{"compound": "Mg14AlBi", "space_group": "P-6m2", "method": "GGA-PBE", "DOS near EF (about ±0.4 eV) [states/eV per atom]": 0.435}
{"compound": "Sn₂Ge₃Si₃", "space_group": "No. 6", "system": "neutral Ge on the Si site (next to 1 Ge and 3 Sn), simulation box of 32 atoms", "method": "r²SCAN", "mean outward relaxation of the nearest neighbours around the defect [Å]": 0.033, "largest host-atom relaxation distance [Å]": 0.036}
{"compound": "SbPO₄", "system": "atomically thin sheet", "method": "HSE06@PBE", "calculated band gap [eV]": 5.95}
{"compound": "TaMoN₂", "space_group": "No. 44", "method": "MACE-MPA-0 (machine-learned potential)", "Hill-averaged shear modulus GH [GPa]": 165.7, "E_Hill [GPa]": 435.9}
{"compound": "FeAl", "space_group": "Pm-3m", "method": "GGA-PBE", "DOS near EF (about ±0.4 eV) [states/eV per atom]": 1.090, "spin polarization around the Fermi energy [%]": -66.01, "highest spin moment of any atom [μB]": 0.725, "experiment": "ordered moment = 0 μB (for Fe)"}
{"compound": "t-ZrO₂", "system": "neutral vacant O site, simulation box of 24 atoms", "method": "GGA-PBE", "largest host-atom relaxation distance [Å]": 0.096}
{"compound": "β-Si3N4", "space_group": "P63/m", "system": "(0001) surface, 7.3 Å film", "method": "DFT-LDA", "IP [eV]": 6.04}
{"compound": "V₂CO₂", "space_group": "No. 119", "system": "atomically thin sheet, 2L", "method": "DFT-LDA", "DOS near EF (about ±0.2 eV) [states/eV per atom]": 0.785, "spin polarization around the Fermi energy [%]": 43.64, "highest spin moment of any atom [μB]": 0.455}
{"compound": "Na₃LiBr₂Cl₂", "space_group": "No. 35", "method": "r²SCAN+D3(BJ)", "volume [Å³ per atom]": 28.8}
{"compound": "HfSTe", "space_group": "No. 156", "system": "atomically thin sheet, layer number N = 1", "method": "PET-OMAD-S (machine-learned potential)", "remark": "doubtful: it includes the strain energy of another functional's geometry", "heat of formation [eV atom⁻¹]": -1.19}
{"compound": "SnSiO₄", "space_group": "No. 113", "system": "(100) surface plane, 4.5 Å thin film", "method": "HSE06+D3(BJ)-ATM", "calculated direct gap Eg,dir [eV]": 4.347}
{"compound": "LaYO₃", "space_group": "No. 156", "system": "(11-20) surface plane, 3.8 Å thin film", "method": "GGA-PBEsol", "IP [eV]": 4.43}
{"compound": "TiGeSi", "space_group": "No. 22", "system": "(110) surface plane, 8.5 Å thin film", "method": "GGA-PBE", "specific surface energy [J/m²]": 1.83}
{"compound": "NaLiGaH₂", "system": "thin (110)-oriented layer, slab thickness of about 8 Å, indexed in the ordered cell, Na atoms nearest the surface replaced with Rb", "method": "rev-vdW-DF2", "work function Φ [eV]": 1.47}
{"compound": "Ti6AgAu", "space_group": "Fm-3m", "system": "neutral Ag vacancy, 32-atom cell, from the pure elements", "method": "GGA-PBEsol", "remark": "doubtful: it includes the strain energy of another functional's geometry", "formation energy E_f [eV]": 2.65}
{"compound": "Co₃NiSi₈", "space_group": "No. 139", "system": "neutral interstitial Ni, relative to the pure elements, supercell of 24 atoms", "method": "GGA-PBE", "remark": "doubtful: it includes the strain energy of another functional's geometry", "formation energy E_f [eV]": 0.39}